Calculated properties

| Crystal | Symmetry | Case | Functional | Remark | Result | experimental value |
|---|---|---|---|---|---|---|
| Sc7As3 (110) | I4/mcm, No. 140 | - | r2SCAN meta-GGA | on the Sc side of (110), with the saddle 0.17 eV below the gas | barrier to splitting gaseous H2 in r2SCAN 0 eV | - |
| CsTbS2 | P63/mmc, No. 194 | - | rev-vdW-DF2 | - | energy of formation -1.97 eV/atom | - |
| cubic ZrW2O8 | P213, No. 198 | - | r2SCAN meta-GGA | - | volume 17.8 Å³/atom | volume 17.44 Å³/atom (diffraction) |
| Ba3(BO3)As | P63/mmc, No. 194 | - | r2SCAN+rVV10 | - | density 4.99 g/cm³; energy above competing phases -43 meV/atom; cohesive energy 5.65 eV/atom | - |
| Sr3La4O9 | Cc | (201) surface | r2SCAN meta-GGA | - | surface energy 0.93 J/m2 | - |
| LiZn4Hf4N8 | P3m1, No. 156 | spin polarisation off | r2SCAN meta-GGA | - | energy of formation -1.07 eV/atom | - |
| MnPt5Sb | P4/mmm, No. 123 | - | r2SCAN meta-GGA | - | net moment 0.66 μB/atom | - |
| KV8O14 | Pmc21, No. 26 | - | r2SCAN meta-GGA | - | energy of formation -2.48 eV/atom | - |
| X1-La2SiO5 | - | - | r2SCAN meta-GGA | - | mean linear thermal expansion at 300 K in the full quasi-harmonic approximation by r2SCAN 5.9 10⁻⁶/K; share of the positive part of the expansion at 300 K that modes with a negative Grüneisen parameter cancel, by r2SCAN 13 %; lowest thermal expansion in any direction at 300 K by r2SCAN -1.7 10⁻⁶/K; highest thermal expansion in any direction at 300 K by r2SCAN 11.0 10⁻⁶/K | - |
| orthorhombic Cu2ZnSiS4 | - | - | QSGW with the vertex | - | least direct gap by QSGW with the vertex 2.90 eV | smallest direct gap 3.48 eV (wurtz-stannite, single crystal, E parallel to c, extrapolated to 0 K, piezoreflectance) |
| U2Tc | Fmmm | - | r2SCAN+rVV10 | - | elongation of the equilibrium shape 1.05; flatness of the equilibrium shape 1.01; share of the equilibrium shape on its main form of face 46 %; mean surface energy of the equilibrium shape 2.224 J/m²; formation energy of a 5 nm particle 0.213 eV per atom; sphericity of the equilibrium shape 0.96 | - |
| CdZn2Se3 | Cc, No. 9 | - | r2SCAN meta-GGA | - | energy of formation -0.81 eV/atom | - |